Simulation summary

Compound & Symmetry & System & Theory & Atomic volume [Å3/atom] & measured \\
\hline
Ti2BiAs & R-3m & - & PET-MAD-S 1.6 (machine-learned potential) & 20.1 & - \\
Ag2MgSnS4 & I-42m & - & PBEsol & 23.3 & - \\
CdHfF$_{6}$ & P4/mmm, tetragonal & - & r2SCAN & 19.5 & - \\
PdAgCuS4 & Imma & - & r2SCAN & 18.7 & - \\
ScCd$_{2}$Zn & Fm-3m, cubic & - & PBEsol & 18.7 & - \\
BaTiS4 & C2/c & -2% biaxial strain in the (100) plane & r2SCAN & 27.2 & - \\
Al$_{6}$SbAs$_{5}$ & R3, rhombohedral & - & GFN1-xTB (tight binding) & 22.2 & - \\
NbWSe$_{5}$ & P2$_{1}$/m, monoclinic & (100) biaxial strain, ε = +1.6% & GFN1-xTB (tight binding) & 18.8 & - \\
YZn$_{2}$Al & Cmcm, orthorhombic & - & r2SCAN & 18.5 & - \\
MoAl$_{8}$ & I4/mmm, tetragonal & - & HSE06 & 15.8 & - \\
BaAlGeH & P3m1, trigonal & +0.5% uniaxial deformation along [0001] & PET-OMAD-S (machine-learned potential) & 20.8 & unstrained BaAlGeH (P3m1): volume = 21.32 Å³/atom (300 K, diffraction) \\
TaNb$_{6}$WC$_{4}$ & P3m1, trigonal & (0001) biaxial strain, ε = +0.5% & HSE06 & 13.8 & - \\
alpha-MoB$_{2}$ & P6/mmm, hexagonal & (11-20) biaxial strain, ε = -3% & optB88-vdW & 8.6 & unstrained MoB2 (P6/mmm): volume = 8.36 Å³/atom (diffraction) \\
VS & Pnma & -2.4% biaxial strain in the (010) plane & PBEsol & 12.7 & unstrained VS (Pnma): volume = 14.11 Å³/atom (diffraction) \\
Ag2Rh5 & I4/mmm & - & r2SCAN & 14.7 & - \\
coesite (SiO2) & C2/c & -0.8% biaxial strain in the (010) plane & PBEsol & 11.5 & unstrained SiO2 (C2/c): volume = 11.38 Å³/atom (diffraction) \\